DFT results

PbRu2O6 (11-20) surface (P-31m, trigonal), thickness t = 10.5 Å; PBEsol+DMFT; computed bandgap 0.00 eV
Ca2YGa6 (10-10) surface (P6/mmm, hexagonal), thickness t = 19.0 Å; HSE12s; computed bandgap 0.00 eV
barium trisulfide (Aea2, orthorhombic); DFT-HSE06; computed bandgap 2.19 eV [observed: BaS3 (P-421m): band gap 2.51 eV (nanostructure, diffuse reflectance)]
SrCaCr2O8 (C2/m, monoclinic); DD-PBE0; computed bandgap 5.45 eV
Ba5CaMg4 (P4/mmm), (110) surface, 12.2 Å film; DFT-HSE06; computed bandgap 0.00 eV
WSTe (001) surface (F-43m, cubic), thickness t = 5.1 Å; DFT-HSE06 (remark: doubtful); computed bandgap 0.53 eV
Fe4Pt3Ni (110) surface (P4/mmm, tetragonal), thickness t = 9.4 Å; HSEsol; computed bandgap 0.00 eV
CeY3S6 (P21/m, monoclinic); DFT-HSE06 (remark: doubtful); computed bandgap 1.57 eV
Hf2ZrNi (110) surface (P4/mmm, tetragonal), thickness t = 6.7 Å; HSE12; computed bandgap 0.00 eV
YAgS2 (P3m1, trigonal); rSCAN; computed bandgap 2.59 eV
FeRh5Ga4 (110) surface (P4/mmm, tetragonal), thickness t = 6.3 Å; DFT-HSE06; computed bandgap 0.00 eV
TaRu5Si4 (110) surface (P4/mmm, tetragonal), thickness t = 4.1 Å; DFT-PBEsol; computed bandgap 0.00 eV
InMnI3, (110) film, ~8 Å thick, indexed on the ordered crystal's axes, outermost I replaced by Cl; DFT-HSE06; computed bandgap 3.09 eV
Ir4Cu (101) surface (I4/m, tetragonal), thickness t = 6.4 Å; r²SCAN+SOC; computed bandgap 0.00 eV
Rb3NbSe2Te2 (Fmm2, orthorhombic); DFT-r2SCAN; computed bandgap 1.71 eV
Ca2HfPbO6 (010) surface (P21/c, monoclinic), thickness t = 8.7 Å; HISS; computed bandgap 3.82 eV